{"formula": "rhombohedral ordered Sn0.375Si0.125Ge0.5", "sg": "R3, #146", "case": "+2% isotropic strain within the (0001) plane", "xc": "GFN1-xTB (tight binding)", "average volume per atom [Å³/atom]": 24}
{"formula": "orthorhombic ordered Sn0.25Ge0.625Si0.125", "sg": "Ama2, #40", "xc": "DFT-PBEsol", "average volume per atom [Å³/atom]": 25}
{"formula": "tetragonal BaPbNb2O6 (barium lead niobium oxide)", "sg": "P4/mmm, #123", "case": "ordered P4/mmm structure with 67% unlike-atom pairs", "xc": "DFT (LDA)", "theoretical band gap [eV]": 0.0}
{"formula": "hexagonal ordered W0.5Mo0.5S2", "sg": "P-6m2, #187", "xc": "optB88-vdW", "theoretical band gap [eV]": 0.9, "experiment": "W0.5Mo0.5S2 (alloy, P63/mmc): band gap 1.4 eV (photoluminescence at ambient conditions)"}
{"formula": "orthorhombic ordered SnS0.2Se0.4Te0.4", "sg": "Imm2, #44", "xc": "DFT-PBEsol", "cell length a [Å]": 4.266, "b-axis lattice constant [Å]": 6.075, "lattice constant c [Å]": 21.37, "mass per unit volume [g/cm3]": 6.229, "average distance from each atom to its closest neighbor [Å]": 2.960, "min. S–1NN distance [Å]": 2.884}
{"formula": "Mg3ZnO4", "sg": "R-3m", "xc": "SevenNet-l3i5 (machine-learned potential)", "G_Hill [GPa]": 81.63, "Young's modulus E in the Hill approximation [GPa]": 206.6, "c11 [GPa]": 275.5, "c12 [GPa]": 89.95, "c13 [GPa]": 76.98, "c33 [GPa]": 283.3}
{"formula": "La2HfN2S2", "sg": "P-6m2", "xc": "PET-MAD-S 1.6 (machine-learned potential)", "enthalpy of formation [eV/atom]": -1.7}
{"formula": "orthorhombic Mg2Cd3ZnTe6 (magnesium cadmium zinc telluride)", "sg": "C222, #21", "case": "+0.5% strain applied along the [100] axis", "xc": "DFT-PBE", "electron band mass [mₑ]": 0.10}